Within PBEsol, F substituting for O (5-fold site) in Rb2Sb2Al2O7 (P-3m1) (1 in 14) is found to have a computed widest gap near the Fermi level of 1.812 eV and a computed gap between filled and empty levels of 0.447 eV.
Within HSE12s, a carbon dopant on a germanium site (C_Ge) in orthorhombic CZGeS (1 in 4) is found to have a computed widest gap near the Fermi level of 2.222 eV and a computed gap between filled and empty levels of 2.222 eV. As measured, undoped Cu2ZnGeS4 (Pmn21) has a band gap of 2.07 eV (10 K, polarized absorption).
A barium dopant on a strontium site (Ba_Sr) in Sr₂H₃NO₆ (#189) (1 in 4) was studied in HSE06, where its computed widest gap near the Fermi level equals 4.620 eV and its computed gap between filled and empty levels equals 4.620 eV.
Ge substituting for Sb in RbSbF3Br (P-1) (1 in 6) was studied in HISS, where its computed widest gap near the Fermi level equals 2.277 eV, its computed gap between filled and empty levels equals 2.261 eV and its net spin moment of the cell equals 1 μB.
Neutral selenium on the lead site (Se_Pb) (site 2 of 3) in SnPb₃SSe₃ (#160) (32-atom cell) was studied in HSE06, where its computed widest gap near the Fermi level equals 0.731 eV and its computed gap between filled and empty levels equals 0.731 eV.
Within PBE0, a neutral vanadium vacancy defect (Va_V) in VTiO₃ (#155) (40-atom cell) (remark: doubtful: the moment doesn't fit the electron count, so bands are partly filled on this k-mesh) is found to have a computed widest gap near the Fermi level of 0.696 eV, a computed gap between filled and empty levels of 0.000 eV, a net spin moment of the cell of 2 μB and a largest spin moment on one atom of 2.207 μB.
Within DD-r2SCANH, NbTaO₅ (#5) is found to have a computed widest gap near the Fermi level of 4.781 eV and a computed gap between filled and empty levels of 4.781 eV.
Within HSE06, a manganese dopant on a germanium site (Mn_Ge) in beta-trigermanium tetranitride (#176) (1 in 18) is found to have a computed widest gap near the Fermi level of 1.538 eV, a computed gap between filled and empty levels of 1.538 eV, a net spin moment of the cell of 3 μB and a largest spin moment on one atom of 2.643 μB.
Within HSE06, a zinc dopant on a tin site (Zn_Sn) in orthorhombic dicadmium stannate (1 in 4) is found to have a computed widest gap near the Fermi level of 0.942 eV, a computed gap between filled and empty levels of 0.170 eV, a net spin moment of the cell of 2 μB and a largest spin moment on one atom of 0.287 μB.
An aluminum dopant on a silicon site (Al_Si) in K₂SiAs₂ (#72) (1 in 10) was studied in HSE06, where its computed widest gap near the Fermi level equals 1.719 eV and its computed gap between filled and empty levels equals 0.000 eV.
Within HSE06, a phosphorus dopant on a selenium site (P_Se) in YNaSSe (#160) (1 in 7) is found to have a computed widest gap near the Fermi level of 1.786 eV, a computed gap between filled and empty levels of 0.560 eV, a net spin moment of the cell of 1 μB and a largest spin moment on one atom of 0.300 μB.
scandium orthoaluminate perovskite (#62) was studied in mBJ, where its computed widest gap near the Fermi level equals 5.793 eV and its computed gap between filled and empty levels equals 5.793 eV.
A neutral interstitial oxygen atom (Oᵢ) in Mo₃WSe₆Te₂ (#44) (24-atom cell) was studied in GW (G0W0@r2SCAN), where its computed widest gap near the Fermi level equals 1.171 eV and its computed gap between filled and empty levels equals 1.171 eV.
A copper dopant on a beryllium site (Cu_Be) in Zn₂Be₂STe₃ (#115) (1 in 8) was studied in HSE06, where its computed widest gap near the Fermi level equals 2.009 eV and its computed gap between filled and empty levels equals 0.000 eV.
An antimony dopant on a bismuth site (Sb_Bi) in BiLuO₃ (#161) (12.5% Sb) was studied in SCAN0, where its computed widest gap near the Fermi level equals 5.147 eV and its computed gap between filled and empty levels equals 5.147 eV.
Within TPSSh, TiZr₂GeO₈ (#44) is found to have a computed widest gap near the Fermi level of 3.178 eV and a computed gap between filled and empty levels of 3.178 eV.